At the HSE06 hybrid DFT level, LiPOS (P3m1) (on the lattice of LiVOS) shows a theoretical Eg of 0.83 eV.
According to DFT (PBE), ordered AlP₀.₇₅As₀.₂₅ (Amm2) has a formation enthalpy of -0.59 eV per atom.
At the GFN1-xTB (tight binding) level, ordered Si₀.₅Ge₀.₂₅Sn₀.₂₅ (P3m1) (remark: without LO-TO splitting) shows an ω_max(Γ) of 375 cm^-1.
According to DFT (PBEsol), Pt₃Si₄Ti (Pm) (+1.5% (001) biaxial strain) (remark: doubtful: the average over energy may be far from the value at the Fermi level itself, and can even change the other way) has a N(E) within ~0.2 eV of EF of 0.565 states/eV per atom.
At the GFN1-xTB (tight binding) level, Ga3AlP3Sb (Pmm2) shows a volume per atom of 23.4 Å³ per atom.
According to DFT (PBEsol), IMgScSe₂ (I-4m2) (applied [001]–[100] shear of +0.75%) has an average distance from each atom to its closest neighbor of 2.649 Å, a minimum first-shell coordination distance d_min of I of 3.010 Å and a maximum first-shell bond length around iodine of 3.016 Å.
According to Stillinger-Weber (force field), Cd2SSe (P3m1) has a lowest zone-center optical phonon frequency (negative if imaginary) of 84.74 cm^-1.
According to DFT (PBE), WMoSi4 (C2/m) (+2.25% biaxial strain in the (001) plane) has a N(E) within ~0.2 eV of EF of 0.122 states/eV per atom, a strain energy per atom of 20.23 meV/atom and an average in-plane normal stress (+ tensile, − compressive) of 10.15 GPa.
At the DFT (PBE) level, α-AlLiO₂ (external pressure of 6 GPa) shows a volume per atom of 7.9 Å³ per atom. In experiments on AlLiO2 (P41212) at ambient pressure, the volume is 10.43 Å³/atom (345 K, diffraction).
According to DFT (PBE), ordered Ge₀.₅Si₂.₅N₄ (Pm) (applied [001]–[010] shear of +1.12%) has a conduction-band effective mass of 0.46 m0.
According to CHGNet 0.3.0 (machine-learned potential), Ba₂FeNbO₆ (Amm2) (-1.5% biaxial strain in (001), no Poisson relaxation) has a strain energy per atom of 5.361 meV/atom and an average in-plane normal stress (+ tensile, − compressive) of -4.316 GPa.
At the EAM (force field) level, TiW (Pm-3m) (-1.2% strain applied along the [111] axis) shows a strain energy per atom of 2.483 meV/atom and a uniaxial stress (tension positive) of -4.059 GPa.
According to PET-OMAD-S (machine-learned potential), NbSi₈Ti₃ (Pmm2) has a bulk modulus K of 138 GPa.
At the DFT (PBEsol) level, Ca₂O₈TeW (I-4) (-1% (100) biaxial strain) (remark: doubtful) shows a direction-averaged hole mass mh (harmonic mean) of 3.255 m0.
At the DFT (PBE) level, N₂OTi₂ (Cmc2₁) shows a volume per atom of 16.7 Å³ per atom.
According to r2SCAN meta-GGA, Cs4CdCo3F12 (C2) has a magnetization M of 0.15 μB per atom.
According to DFT (PBE), B2 LiMg (external pressure of 1.5 GPa) has a volume per atom of 19.2 Å³ per atom.
According to EAM (force field), CuTi (P6₃/mmc) (remark: doubtful: it relaxed to a cell whose proportions differ from the given one's by over 8%) has a lowest zone-center optical phonon frequency (negative if imaginary) of 78.78 cm^-1.
According to MACE-MPA-0 (machine-learned potential), CdFe₄P₄S (I4/mmm) has a Hill-averaged shear modulus GH of 14.99 GPa, an E_VRH of 40.70 GPa, an elastic modulus C11 of 67.92 GPa, an elastic modulus C12 of 8.61 GPa, an elastic modulus C13 of 59.47 GPa and an elastic modulus C33 of 168.6 GPa.
According to DFT (PBE), AsLiO₅V (Pnma) (+0.75% strain applied along the [100] axis) has a largest on-site spin moment of 0.957 μB, a strain energy per atom of 0.025 meV/atom and a uniaxial stress (tension positive) of 0.346 GPa.
At the DFT (PBE) level, ordered Sn₀.₅Si₁.₅GeC (Cm) (-2% strain applied along the [100] axis) shows a cell parameter a of 11.77 Å, a b-axis lattice constant of 3.631 Å, a c of 6.392 Å, a mass density of 4.578 g cm⁻³, an average distance from each atom to its closest neighbor of 2.076 Å and a minimum first-shell coordination distance d_min of Si of 1.877 Å.
At the revPBE level, CuNb (P4/mmm) shows a N(E) within ~0.2 eV of EF of 0.860 states/eV per atom and an average electron speed at the Fermi level of 5.307 10⁵ m/s.
According to WC, Ag2CoAl (P4/mmm) (at 2 GPa) (remark: doubtful) has a N(E) within ~0.2 eV of EF of 0.565 states/eV per atom.
At the PET-OMat-S (machine-learned potential) level, S₄Se₃Zn₇ (R3m) (+0.75% (0001) biaxial strain) shows a volume per atom of 21.9 Å³ per atom.